Computed values

When Ti6Ni7 (space group R-3m) is calculated with r²SCAN, the V/N is 13.0 A^3/atom. We ran r²SCAN+rVV10 on Fr2LiTlBr6 (space group Fm-3m) and found that its energy separation between the two highest valence bands is 0.00 eV. When EuCmO4 (space group R-3m) is calculated with r²SCAN, the V/N is 13.2 A^3/atom. When LiYbW2O8 (space group P2/c) is calculated with r²SCAN, the V/N is 11.9 A^3/atom. As measured, LiYbW2O8 (P2/c) has a volume of 11.82 Å³/atom (diffraction). We ran r²SCAN+U on K2Co2PdO6 (space group C2/m) and found that its electron effective mass me* at 3° from a is 2.3 m_e, its electron effective mass me* along the b direction is 2.8 m_e and its conduction-band effective mass at 3° from the normal to the (001) plane is 5.6 m_e. When MgZn4In (space group F-43m) is calculated with r²SCAN, the bare intraband plasma frequency ħω_p is 8.36 eV, the lowest plasmon excitation energy is 11.78 eV, the −Re(ε)/Im(ε) at a wavelength of 633 nm is 2.8, the solar absorptivity of the opaque material is 10 %, the T_vis of a 10 nm film is 14 % and the average interband contribution to Im(ε) in the 800–2500 nm range is 112. We ran r²SCAN on HoIr3B2 (space group P6/mmm) and found that its stiffness matrix element C11 is 481 GPa, its stiffness matrix element C12 is 132 GPa, its stiffness matrix element C13 is 208 GPa, its stiffness matrix element C33 is 354 GPa and its stiffness matrix element C44 is 138 GPa. We ran r²SCAN+rVV10 on SrCaRhZn (space group R3m) and found that its reflectance dip wavelength is 490 nm and its reflectance at the local minimum of the reflection spectrum is 44 %. When SrPdPtIn5 (space group Imm2) is calculated with r²SCAN, the R at λ = 450 nm is 59 %, the R at λ = 550 nm is 66 %, the R at λ = 633 nm is 68 % and the R at λ = 650 nm is 68 %. When ErMo(CN)8·4H2O (space group P4/nmm) is calculated with r²SCAN+rVV10, the O–H nearest-neighbor distance is 0.98 Å, the C–N nearest-neighbor distance is 1.16 Å, the Mo–C nearest-neighbor distance is 2.14 Å and the Er–O nearest-neighbor distance is 2.33 Å. When SrTb2Fe2O7 (space group P42/mnm) is calculated with r²SCAN+U, the shear modulus of elasticity is 77.1 GPa, the Young's modulus E is 200 GPa, the Poisson's ratio ν is 0.30, the density is 7.05 g/cm^3, the bulk modulus is 165 GPa and the AU is 0.10. When Heusler Fe2MnSi is calculated with r²SCAN, the 3d-projected local density of states at the Fermi level per eV per iron atom is 0.81, the 3d-projected local density of states at the Fermi level per eV per manganese atom is 0.52 and the 3p-projected local density of states at the Fermi level per eV per silicon atom is 0.090. When KNaTl2Cl4 (space group P2/m) is calculated with r²SCAN+rVV10, the V/N is 29.0 A^3/atom. We ran r²SCAN+rVV10 on (H3O)ClO4 (space group P2_1/c) and found that its E above hull is 63 meV/atom, its cohesive energy of the solid is 3.03 eV atom⁻¹ and its density is 2.24 g/cm^3. We ran r²SCAN+U on Li4MnAlO6 (space group C2) and found that its DOS(EF) is 0.39 per eV per atom. When La10Se19 (space group P42/n) is calculated with r²SCAN + SOC, the spin splitting ΔEVB is 0.00 meV, the linear spin-splitting coefficient for holes is 0.00 eV Å, the energy separation of the spin-split conduction bands is 0.00 meV and the spin-splitting coefficient α for conduction electrons is 0.00 eV Å.